Computed values

## BiSnAu₃Cs₂ in R3m
r2SCAN meta-GGA results
atomic volume: 38.5 A^3/atom

## Ti(CO3)2 in P21/c
r2SCAN+rVV10 results
atomic volume: 10.8 A^3/atom

## NiSnSb2S6 in P-1
r2SCAN+rVV10 results
atomic volume: 22.6 A^3/atom

## CaTiN2 in Pmmn
r2SCAN meta-GGA results
atomic volume: 13.3 A^3/atom
measured: volume = 13.41 Å³/atom (293 K, diffraction)

## Pa₃LaO₄ in Pm3̄m
r2SCAN meta-GGA results
atomic volume: 15.3 A^3/atom

## Ta₃GaN₆ in P4/nmm
r2SCAN meta-GGA results
atomic volume: 15.5 A^3/atom

## LaZrO2 in P1
r2SCAN meta-GGA results
atomic volume: 16.7 A^3/atom

## CuAuSe in Pnma
r2SCAN+rVV10 results
atomic volume: 19.0 A^3/atom

## Cu3SiO4 in I-42m
r2SCAN+U results
atomic volume: 11.1 A^3/atom

## KLiLa5MoTc4O18 in P1
HSE06 hybrid DFT results
atomic volume: 12.5 A^3/atom

## GaMn₂Na₂Te₅ in C2
r2SCAN meta-GGA results
atomic volume: 32.2 A^3/atom

## Ga₂Te in C2/m
r2SCAN+rVV10 results
atomic volume: 27.0 A^3/atom

## BaB₂C₂ in I4/mcm
r2SCAN meta-GGA results
atomic volume: 13.3 A^3/atom

## ThLaC in R3̄m, ISPIN = 1
r2SCAN+rVV10 results
atomic volume: 25.1 A^3/atom

## CoY₂Se₂F₄ in P3m1
r2SCAN+rVV10 results
atomic volume: 15.7 A^3/atom

## Mg₃Si₂S₆ in P3̄1c
r2SCAN+rVV10 results
atomic volume: 19.6 A^3/atom